Computed values

HfNbO8TiZr (I-4), +3.6% biaxial strain in the (001) plane, other dimensions held
functional: PBE
largest single-site spin moment (m_max): 0.470 μB
average of the two in-plane principal stresses (tension taken as positive): 15.66 GPa

K2CoMnF8 (P21/c)
functional: r2SCAN
largest single-site spin moment (m_max): 3.670 μB

PbNiAsO4 (P-1)
functional: PBE+U
largest single-site spin moment (m_max): 1.060 μB

Ba3Co2Ge4O14 (C2)
functional: r2SCAN
largest single-site spin moment (m_max): 2.970 μB

bismuth manganese vanadium oxide BiMn2VO7 (Cm), +2% biaxial strain in the (001) plane
functional: WC
largest single-site spin moment (m_max): 3.546 μB

Pb2TiMoO6 (Fm-3m)
functional: PBEsol
remark: doubtful
largest single-site spin moment (m_max): 0.001 μB

cubic O3PbV
functional: LDA+U
remark: doubtful
largest single-site spin moment (m_max): 1.143 μB

F3Fe3NO4 (R3)
functional: PBE+U
largest single-site spin moment (m_max): 3.750 μB

Fe2S2Se, sheet
functional: HSE06
remark: not the ground state
largest single-site spin moment (m_max): 1.824 μB

lithium nickel tungsten oxide Li2NiW2O8 (P-1), -0.5% biaxial strain in the (010) plane
functional: PBEsol
largest single-site spin moment (m_max): 1.517 μB
E(ε) − E(0): 0.550 meV atom⁻¹
average of the two in-plane principal stresses (tension taken as positive): -1.217 GPa
observed: Li2NiW2O8 (P-1): ordered moment 1.8 μB (for Ni, at 1.5 K, by neutron diffraction, on a powder)

LiMnO4P (I-4), on the lattice of LiCoPO4
functional: PBE
largest single-site spin moment (m_max): 4.851 μB
observed: unstrained LiMnO4P (olivine, Pnma): ordered moment 5.2 μB (for Mn, neutron diffraction)

barium titanium vanadium oxide Ba3TiV2O9 (P-3m1)
functional: PBE+U
largest single-site spin moment (m_max): 2.230 μB

lanthanum titanium iron oxide La2TiFeO6 (R-3), +2% biaxial strain in the (0001) plane
functional: HSE03
largest single-site spin moment (m_max): 3.647 μB

Mn-Zn compound MnZn4 (Im-3m)
functional: revTPSS
remark: not the ground state
largest single-site spin moment (m_max): 2.928 μB

RbAg7Co2O6 (C2/m)
functional: r2SCAN
largest single-site spin moment (m_max): 2.490 μB

bismuth cobalt aluminum oxide Bi2CoAlO6 (P4/mmm)
functional: LAK
largest single-site spin moment (m_max): 0.000 μB

MnP-type FeAs (Pnma), +1.2% biaxial strain in the (010) plane
functional: PBE
largest single-site spin moment (m_max): 1.210 μB
E(ε) − E(0): 2.946 meV atom⁻¹
average of the two in-plane principal stresses (tension taken as positive): 3.085 GPa
observed: unstrained FeAs (MnP type, Pnma): ordered moment 0.5 μB (for Fe, double-helical magnetic order)

strontium cobalt tungsten sulfide Sr2CoWS6 (Fm-3m), at 8 GPa
functional: PBE
largest single-site spin moment (m_max): 0.756 μB

lithium cobalt manganese fluoride Li2CoMnF7 (C2/m)
functional: PBE+U
largest single-site spin moment (m_max): 3.880 μB

Pb2TiTaO6 (P4/mmm)
functional: PBEsol
remark: doubtful
largest single-site spin moment (m_max): 0.001 μB

AuCrO2 (C2/m)
functional: PBEsol
largest single-site spin moment (m_max): 2.663 μB

indium manganese tin telluride In2MnSnTe4 (I-42m)
functional: PBE
largest single-site spin moment (m_max): 3.952 μB

strontium iron vanadium oxide Sr3FeVO7 (I4mm)
functional: r2SCAN
largest single-site spin moment (m_max): 3.840 μB

AgO6Si2V (C2/c)
functional: r2SCAN
largest single-site spin moment (m_max): 1.860 μB